DFT results

ZrV3C (zirconium vanadium carbide) in Pnma was studied in r2SCAN, where its shear modulus μ equals 95 GPa and its elastic modulus equals 246 GPa.
Within r2SCAN, VW3 in Fm-3m is found to have a shear modulus μ of 125 GPa and an elastic modulus of 329 GPa.
Within r2SCAN, Ca3In2Ge3O12 garnet is found to have a shear modulus μ of 62 GPa and an elastic modulus of 161 GPa.
intermetallic TaMnIr2 in P4/mmm was studied in r2SCAN, where its shear modulus μ equals 119 GPa and its elastic modulus equals 308 GPa.
intermetallic Ag13Ga2 in P-1 was studied in r2SCAN+rVV10, where its shear modulus μ equals 27 GPa and its elastic modulus equals 74 GPa.
Within r2SCAN, Fe3SnSi (iron tin silicide) in R-3m is found to have a shear modulus μ of 73 GPa and an elastic modulus of 182 GPa.
Within r2SCAN, Cs2AlHF4 in P4/mmm is found to have a shear modulus μ of 16 GPa and an elastic modulus of 39 GPa.
Ag2BeSiTe4 in I-42m was studied in r2SCAN+rVV10, where its shear modulus μ equals 18 GPa and its elastic modulus equals 48 GPa.
intermetallic Fe2CoPt5 in Pbam was studied in r2SCAN, where its shear modulus μ equals 97 GPa and its elastic modulus equals 255 GPa.
Within r2SCAN+rVV10, Bi2S3 in R-3m is found to have a shear modulus μ of 21 GPa and an elastic modulus of 53 GPa. In the lab, Bi2S3 (Pnma) shows a Young's modulus of 41.5 GPa.
Within r2SCAN, Lu8CrGe3O20 in P1 is found to have a shear modulus μ of 54 GPa and an elastic modulus of 135 GPa.
LiTi2V3O8 (lithium titanium vanadium oxide) in R-3m was studied in r2SCAN+U, where its shear modulus μ equals 68 GPa and its elastic modulus equals 179 GPa.
Within r2SCAN, La2Al3Si in P6/mmm is found to have a shear modulus μ of 56 GPa and an elastic modulus of 133 GPa.
Within r2SCAN, Ba2MnB6O12 in R-3 is found to have a shear modulus μ of 30 GPa and an elastic modulus of 77 GPa.
Within r2SCAN, Sc4C2Se in R-3m is found to have a shear modulus μ of 61 GPa and an elastic modulus of 150 GPa.
CaBeO2 (calcium beryllium oxide) in P212121 was studied in r2SCAN, where its shear modulus μ equals 62 GPa and its elastic modulus equals 163 GPa.
Within PBEsol, intermetallic SrIn2Bi2 in P63/mmc is found to have a shear modulus μ of 18 GPa and an elastic modulus of 45 GPa.
Within r2SCAN+rVV10, ZrRuAs (zirconium ruthenium arsenide) in P-62m is found to have a shear modulus μ of 91 GPa and an elastic modulus of 238 GPa.
Within r2SCAN, La2Ti3O9 (lanthanum titanium oxide) in C2/m is found to have a shear modulus μ of 97 GPa and an elastic modulus of 250 GPa.
Within r2SCAN, orthorhombic ZnSnN2 in Pna21 is found to have a shear modulus μ of 70 GPa and an elastic modulus of 183 GPa.
Within r2SCAN, ZrPd5Si (zirconium palladium silicide) in P4/mmm is found to have a shear modulus μ of 66 GPa and an elastic modulus of 177 GPa.
Within r2SCAN, intermetallic Ti2AuAl in I4/mmm is found to have a shear modulus μ of 61 GPa and an elastic modulus of 159 GPa.
Y4Sb3Se in R-3m was studied in r2SCAN, where its shear modulus μ equals 42 GPa and its elastic modulus equals 105 GPa.
Within r2SCAN+rVV10, ZnSnAs2 in P-4m2 is found to have a shear modulus μ of 36 GPa and an elastic modulus of 91 GPa. In the lab, ZnSnAs2 (I-42d) shows a Young's modulus of 98 GPa.
Within r2SCAN, intermetallic VNi8 in I4/mmm is found to have a shear modulus μ of 105 GPa and an elastic modulus of 273 GPa.
V2Mo in Fmmm was studied in r2SCAN, where its shear modulus μ equals 71 GPa and its elastic modulus equals 193 GPa.
FeCd15Sn16As24P8 in P1 was studied in r2SCAN+rVV10, where its shear modulus μ equals 26 GPa and its elastic modulus equals 69 GPa.
CuCdIn in Fmmm was studied in r2SCAN, where its shear modulus μ equals 21 GPa and its elastic modulus equals 58 GPa.
Within r2SCAN, Hf3P2 in Pnma is found to have a shear modulus μ of 86 GPa and an elastic modulus of 219 GPa.
Within r2SCAN, Li3Cd2SbO6 in C2/m is found to have a shear modulus μ of 39 GPa and an elastic modulus of 102 GPa.
zinc-blende GaBi in F-43m was studied in r2SCAN, where its shear modulus μ equals 24 GPa and its elastic modulus equals 60 GPa.
Within r2SCAN+rVV10, Gd6Zn23 in Fm-3m is found to have a shear modulus μ of 47 GPa and an elastic modulus of 120 GPa.